First-principles data

| compound | symmetry | system | expt. | functional | remark | V/N [Å³ per atom] |
|---|---|---|---|---|---|---|
| HfMn | #187 | - | - | MACE-MPA-0 (machine-learned potential) | doubtful: it relaxed to a cell whose proportions differ from the given one's by over 8% | 16.5 |
| RuPdGe | P4/nmm | +1.5% biaxial strain in the (001) plane | - | PET-OMat-S (machine-learned potential) | - | 15.7 |
| Cs2PbSnCl6 | #83 | ε_[110] = -1%, uniaxial | - | PET-OMAD-S+D3(BJ) (machine-learned potential) | - | 32.2 |
| HfNbC2 | P4/mmm | - | - | DFT (PBE) | - | 11.9 |
| CaMnSnO4 | Imma | +3% uniaxial strain along [100] | - | MACE-MPA-0 (machine-learned potential) | - | 14.4 |
| TaWN2 | #25 | - | - | MACE-MPA-0 (machine-learned potential) | - | 10.3 |
| NaAgO | I4/mmm | - | volume = 17.43 Å³/atom (diffraction) | DFT (PBEsol) | - | 16.9 |
| Li3Te4TaO12 | #1 | -2.25% (001) biaxial strain | - | DFT (PBE) | - | 14.2 |